Calculated properties

crystal & space group & experiment & theory & calculated minimum direct band gap [eV] \\
\hline
LuTaO$_{4}$ & #115 & - & PBE0@PBE & 5.819 \\
InGaN2 & P3m1 & In0.5Ga0.5N (alloy, wurtzite, P63mc): band gap = 1.75 eV (film, 295 K, optical absorption) & DFT (PBE) & 0.205 \\